## rubidium dichloroiodate (space group P6_3/mmc)
r²SCANh+SOC results
theoretical direct gap Eg,dir: 2.987 eV

## B3PAsSb (space group Cm), under uniaxial strain of -1.6% in the [100] direction
GLLB-SC results
theoretical direct gap Eg,dir: 1.426 eV

## Li2GeSSe2 (space group Imm2)
LC-ωPBE results
theoretical direct gap Eg,dir: 6.160 eV

## CdHgS2 (space group R3m)
r²SCANh results
theoretical direct gap Eg,dir: 1.064 eV

## MgNaBN2 (space group I-4m2)
HSEsol results
theoretical direct gap Eg,dir: 3.983 eV

## VNbMgO2F8 (space group Cm)
HSE06+D3(BJ) results
theoretical direct gap Eg,dir: 4.789 eV

## BaMg2As2 (barium magnesium arsenide) (space group P-3m1), using the BaMg2P2 cell parameters
HSE06 results
theoretical direct gap Eg,dir: 2.373 eV

## ordered Sc0.75Al0.25N (space group Cmmm)
r²SCAN results
theoretical direct gap Eg,dir: 0.667 eV

## In3ZnAsSe4 (space group P1)
SCAN+rVV10 results
theoretical direct gap Eg,dir: 1.159 eV

## SrBi2O6 (strontium bismuth oxide) (space group P-31m)
DD-RSH-CAM+SOC results
theoretical direct gap Eg,dir: 4.427 eV

## zinc molybdenum oxide (space group P2_1/c), -1.5% equibiaxial strain in (001)
HSE06 results
theoretical direct gap Eg,dir: 5.806 eV
measured: unstrained ZnMoO4 (wolframite, P2/c): band gap = 3.22 eV

## Al2InPAs2 (space group P3m1), under uniaxial strain of +1% in the [0001] direction
DD-PBE0 results
theoretical direct gap Eg,dir: 1.419 eV

## scandium orthovanadate (space group Cmcm)
r²SCAN results
theoretical direct gap Eg,dir: 3.423 eV
measured: ScVO4 (I41/amd): optical gap = 3.49 eV (77 K, lowest band of the luminescence excitation spectrum)

## Lu2YAlO6 (lutetium yttrium aluminum oxide) (space group R-3), using the La2YAlO6 cell parameters
OFR2 results
theoretical direct gap Eg,dir: 3.772 eV

## MgHgZn3Se5 (space group R3m), on the lattice of MgHgZn3S5
HSEsol results
theoretical direct gap Eg,dir: 1.574 eV

## CsScSeTe (space group R3m)
PBE0 results
theoretical direct gap Eg,dir: 2.937 eV

## MoRb2O2S2 (space group C2/c)
HSE06 results
theoretical direct gap Eg,dir: 3.356 eV

## CsNaCdS2 (cesium sodium cadmium sulfide) (space group I-4m2)
PBEsol0 results
theoretical direct gap Eg,dir: 3.373 eV

## Sr2CaPbTe4 (space group P2/m)
HSE06 results
theoretical direct gap Eg,dir: 2.803 eV

## ZnCdSe2 (space group Cm), at 1 GPa
r²SCAN results
theoretical direct gap Eg,dir: 1.360 eV
measured: ZnCdSe2 (alloy, F-43m) at ambient pressure: band gap = 2.1 eV (experimental value quoted from Adachi's 2009 compilation)

## CuSrTeF (space group P4/nmm), under uniaxial strain of +2.4% in the [100] direction
r²SCANh results
theoretical direct gap Eg,dir: 2.307 eV

## CaYLiS3 (space group C2/m)
GAM results
theoretical direct gap Eg,dir: 1.992 eV

## CaZrN2 (calcium zirconium nitride) (space group R-3m), +0.5% equibiaxial strain in (0001)
TASK results
theoretical direct gap Eg,dir: 2.012 eV

## Ba3As2P4N8O6 (space group P-1), under uniaxial strain of -2.4% in the [001] direction
HSE06 results
theoretical direct gap Eg,dir: 5.396 eV
elastic strain energy: 3.916 meV atom⁻¹
uniaxial stress σ (positive in tension): -3.784 GPa

## Hg3Te2Cl2 (space group I213)
HISS+SOC results
theoretical direct gap Eg,dir: 3.128 eV
measured: smallest direct gap = 2.82 eV (295 K, absorption edge)

## rhombohedral barium metatitanate, under 15 GPa pressure
HSE06 results
theoretical direct gap Eg,dir: 3.414 eV
measured: BaTiO3 (tetragonal, P4mm) at ambient pressure: smallest direct gap = 3.13 eV (single crystal, 298 K, from k^2 extrapolation, optical absorption edge)

## CsKH2I4 (space group I422), at 1.5 GPa
HSE06 results
theoretical direct gap Eg,dir: 4.758 eV

## Ca2SrBaO2Te2 (space group P3m1), +1.2% equibiaxial strain in (0001)
HSE06 results
theoretical direct gap Eg,dir: 2.896 eV

## mercuric molybdate (space group C2/c), under uniaxial strain of +0.8% in the [100] direction
HSE06 results
theoretical direct gap Eg,dir: 3.750 eV

## ordered AlAs0.4P0.6 (space group R3m), +0.75% equibiaxial strain in (0001)
HSE06 results
theoretical direct gap Eg,dir: 2.937 eV
elastic strain energy: 1.401 meV atom⁻¹
⟨σ∥⟩ (tension positive): 1.380 GPa

## Ga4InP2As3 (space group R3m), (0001) in-plane biaxial strain of +2.4%, no out-of-plane cell relaxation
r²SCANh results
theoretical direct gap Eg,dir: 1.196 eV
elastic strain energy: 14.69 meV atom⁻¹
⟨σ∥⟩ (tension positive): 4.088 GPa

## Sr4AlGa3O10 (strontium aluminum gallium oxide) (space group Fmm2), using the Ca4AlGa3O10 cell parameters
HSE06 results
theoretical direct gap Eg,dir: 4.437 eV